* As$_4$LaSc$_3$Se$_4$ (Pm, no. 6), +2.25% equibiaxial strain in (010), other strain components zero: HSE theoretical smallest direct gap 0.979 eV, E$_{strained}$ − E$_{unstrained}$ 10.81 meV/atom, mean in-plane stress (negative in compression) 3.515 GPa
* CdSeTeZn (R3m, no. 160): PBEsol0 theoretical smallest direct gap 1.430 eV
* Mg$_3$Se$_4$Te$_2$Zn$_3$ (P3m1, no. 156), using the Mg$_3$Cd$_3$Se$_4$Te$_2$ cell parameters: HSE theoretical smallest direct gap 1.451 eV, orientationally averaged effective hole mass (harmonic average) 0.451 m0
* Al$_8$As$_4$GaInP$_6$ (Pm, no. 6), (001) in-plane biaxial strain of -0.75%: r2SCAN50 theoretical smallest direct gap 4.163 eV
* HgMg$_5$STe$_5$ (Pmm2, no. 25): TPSSh theoretical smallest direct gap 2.077 eV
* PtP2 (Pa-3), on the lattice of PtAs2: r²SCAN theoretical smallest direct gap 1.171 eV
* AlAs$_2$In$_7$Sb$_6$ (Pm, no. 6), using the Ga$_7$AlAs$_2$Sb$_6$ cell parameters: DFT-LDA (remark: doubtful: the gap is so narrow that the bands may be crossed or inverted) theoretical smallest direct gap 0.063 eV
* Ruddlesden–Popper K$_2$O$_7$SrTa$_2$: optB88-vdW theoretical smallest direct gap 2.505 eV
* C8H2Cl4O4 (C2/m), at 1.5 GPa: evGW0@r2SCAN theoretical smallest direct gap 6.061 eV
* C$_2$H$_8$ClNOGe (P$\bar{1}$, no. 2): HSE06+D3 theoretical smallest direct gap 5.411 eV
* CdZnTe2 (P-4m2), +3% uniaxial strain along [110]: HSEsol theoretical smallest direct gap 1.496 eV, median ħω of optical transitions 4.891 eV
* CuInS$_4$Sn (Imma, no. 74): HSE theoretical smallest direct gap 1.520 eV; vs experimental value: CuInS4Sn (I-4): band gap = 1.4 eV (nanostructure, UV-vis absorption)